[OFR2] ZrPdPtTl in #216: mean density of states in a window of roughly ±0.2 eV centred on EF = 0.619 states/eV per atom, avg. Fermi velocity vF = 4.667 10⁵ m/s
[HSE06 hybrid DFT] Nb2AlN in #194: calculated bandgap energy = 0.00 eV
[rev-vdW-DF2] ScInSeTe2 in #166: volume = 28.3 Å^3/atom
[DFT (PBEsol)] Hf4Pt4AlInSb2 in I-4: volume = 20.5 Å^3/atom
[HSE06 hybrid DFT] Sc2OsAu in #123 (remark: without LO-TO splitting): highest-frequency Γ mode without LO–TO splitting = 327 1/cm
[r2SCAN meta-GGA] CsInZnF6 in #149: electron band mass = 0.61 m0
[r2SCAN meta-GGA] V5Ir in #65, pressurized to 6 GPa: maximum distance from Ir to its first-shell neighbors = 2.589 Å, relative volume change = -2.411 %
[GLLB-SC] ordered In0.5Ga0.5P in #156, (0001) biaxial strain, ε = -3%: electron band mass = 0.14 m0; vs lab value: In0.5Ga0.5P (alloy, F-43m): electron mass 0.092 m_e (film, optically detected cyclotron resonance)
[HSE03+SOC] BeCu3S4 in #215: mean density of states in a window of roughly ±0.2 eV centred on EF = 0.386 states/eV per atom, G_Hill = 32.78 GPa, aggregate Young's modulus Y (VRH) = 87.30 GPa, stiffness matrix element C11 = 120.6 GPa, stiffness matrix element C12 = 69.25 GPa, stiffness matrix element C44 = 38.59 GPa
[r2SCAN meta-GGA] Fe3CoPt2 in C2/m: net magnetic moment μ = 1.99 μB per atom
[GLLB-SC] Tl2PbBr4 in #12, -2.4% strain applied along the [100] axis: reciprocal of the direction-averaged inverse hole effective mass = 0.581 m0
[r2SCAN meta-GGA] Ni5Cu3 in #65: volume = 10.8 Å^3/atom
[PET-MAD-S 1.6 (machine-learned potential)] Hg3Zn3SSe5 in #156, in the unit cell of Hg3Cd3SSe5: G_Hill = 19.84 GPa, aggregate Young's modulus Y (VRH) = 49.01 GPa, stiffness matrix element C11 = 55.69 GPa, stiffness matrix element C12 = 19.38 GPa, stiffness matrix element C13 = 13.45 GPa, stiffness matrix element C33 = 74.36 GPa
[DFT (PBEsol)] HfFe4Al8 in I4/mmm, at 7.5 GPa: unit-cell parameter a = 8.362 Å, cell length c = 4.847 Å, ρ = 6.052 g/cc, mean NN distance = 2.490 Å, min. Al–1NN distance = 2.433 Å, maximum distance from Al to its first-shell neighbors = 3.085 Å
[HSE06 hybrid DFT] TaZrInAl in #99: volume = 19.0 Å^3/atom
[revTPSS] CoNiCu in I4mm: mean density of states in a window of roughly ±0.2 eV centred on EF = 0.870 states/eV per atom, avg. Fermi velocity vF = 3.315 10⁵ m/s, spin polarization around the Fermi energy = -60.70 %, largest local spin magnetic moment μ_spin = 1.709 μB